Calculated properties

Compound	Symmetry	Case	Theory	Remark	Result	expt.
ordered Mg0.25Zn0.75O	C2/m	Ni_Zn defect (site 2 of 2), doped with 8.33% nickel	DD-r2SCANH	-	computed widest gap near the Fermi level 3.586 eV; computed gap between filled and empty levels 3.586 eV; net spin moment of the cell 2 μB; largest spin moment on one atom 1.786 μB	Mg0.25Zn0.75O (alloy, wurtzite, P63mc): band gap 3.8 eV (film, 300 K, optical absorption)
Cr6Rh5Pt	Immm	(0 0 1) surface, slab thickness = 11.2 Å	GGA-PBEsol	doubtful: the cells may be in different spin or electronic states, so their differences needn't come from the stated change	magnetic moment 0.30 μB per atom	-
CaMg5Y4	P4/mmm	-	GGA-PBEsol	-	volume 27.2 Å³ per atom	-
LaRhGa5	P4/mmm	Zn_Ga defect (12-fold site), 1/20 substitution	PET-MAD-S 1.6 (machine-learned potential)	-	substitution energy 0.42 eV	-
RhCo3	Pm-3m	Au_Rh defect, 1/8 substitution	r2SCAN meta-GGA	doubtful	net spin moment of the cell 54.24 μB	-
TiTaRuCo5	Pmm2	neutral Ti vacancy, 32-atom cell	r2SCAN+rVV10	-	density of states within about 0.4 eV of the Fermi level 0.787 states/eV per atom; spin polarisation near the Fermi level -69.63 %; net spin moment of the cell 24.86 μB; largest spin moment on one atom 1.664 μB	-
A15 V3Pd	-	Si_Pd defect, doped with 12.5% silicon	GGA-PBEsol	-	density of states within about 0.4 eV of the Fermi level 1.178 states/eV per atom	-
TiRhPdCu	Pmmm	Ta substituting for Ti, 1 in 8	r2SCAN meta-GGA	-	substitution energy 1.07 eV	-
Sr3Ru4Sn4	I-42m	Vac_Sn^0 defect, 33-site supercell	r2SCAN meta-GGA	-	density of states within about 0.4 eV of the Fermi level 0.679 states/eV per atom	-
TiVMo2N4	P3m1	-	MACE-MPA-0 (machine-learned potential)	-	volume 9.7 Å³ per atom	-
AgAlSTe	I212121	Se_Te defect, 1/8 substitution	HSE06 hybrid DFT	doubtful: it includes the strain energy of another functional's geometry	substitution energy -0.62 eV	-
SnHgS2	P-1	(110) surface, 9.2 Å film	HSE06 hybrid DFT	-	computed band gap 0.00 eV	-